formula & symmetry & system & method & remark & result & experiment \\
\hline
Ta$_{4}$Nb$_{7}$ & No. 2 & at 9 GPa & DFT-PBEsol & - & V/N 16.8 Å³ per atom & - \\
pyrochlore In$_{2}$Si$_{2}$O$_{7}$ & - & +2% biaxial strain in the (001) plane, other dimensions held & GAM & - & effective mass of electrons 0.25 mₑ & - \\
Hf2MoCo6Al3 & P4/mmm & - & DFT-PBEsol & doubtful & net magnetic moment μ 0.36 Bohr magnetons per atom & - \\
CsCdAlP$_{2}$ & No. 12 & - & DFT-PBEsol & - & V/N 27.6 Å³ per atom & - \\
Au6InSb & Pmm2 & +3% uniaxial strain along [100] & DFT-r2SCAN & - & maximum distance from Sb to its first-shell neighbors 3.076 angstrom & - \\
montroydite (HgO) & Pnma & -1.6% uniaxial strain along [010] & r²SCAN+D3(BJ) & - & effective mass of electrons 1.26 mₑ & - \\
Na$_{2}$Li$_{4}$Ac$_{2}$BiSb$_{3}$ & No. 8 & - & PET-MAD-S 1.6 (machine-learned potential) & without LO-TO splitting & maximum zone-center phonon frequency (no LO-TO splitting) 341 cm-1 & - \\
Mg$_{2}$Zr$_{2}$PdAuIn$_{2}$ & No. 115 & - & DFT-PBEsol & - & calculated band-gap energy 0.00 eV & - \\
Li$_{2}$AlBSe$_{4}$ & No. 82 & - & DFT-PBEsol & - & V/N 20.3 Å³ per atom & - \\
Cd3HgTe4 & Pm-3m & - & DFT-PBEsol & - & V/N 27.0 Å³ per atom & - \\
LuMnRh$_{2}$ & No. 47 & on the lattice of TiMnRh2 & DFT-PBEsol & - & net magnetic moment μ 0.00 Bohr magnetons per atom & - \\
AuPAs & No. 198 & - & WC & - & V/N 19.1 Å³ per atom & - \\
C54 TiGe$_{2}$ & No. 70 & +3% uniaxial strain along [100], other dimensions held & DFT-PBEsol & - & D(E) averaged from about 0.2 eV below to about 0.2 eV above E$_{F}$ 0.362 states/eV per atom; strain energy E$_{s}$ 9.755 meV per atom; σ (uniaxial, tension positive) 6.552 GPa & - \\
Mg$_{2}$CdCl$_{6}$ & No. 12 & - & HSE06+D3 & - & calculated band-gap energy 5.66 eV & - \\
Al5SiTe4 & I4/m & on the lattice of Sc5SiTe4 & DFT-PBEsol & - & D(E) averaged from about 0.2 eV below to about 0.2 eV above E$_{F}$ 0.289 states/eV per atom & - \\
2H-TaS$_{2}$ & - & - & rev-vdW-DF2 & - & formation energy per atom -1.20 eV per atom & formation enthalpy -354 kJ/mol (powder, Kubaschewski's thermochemical tables) \\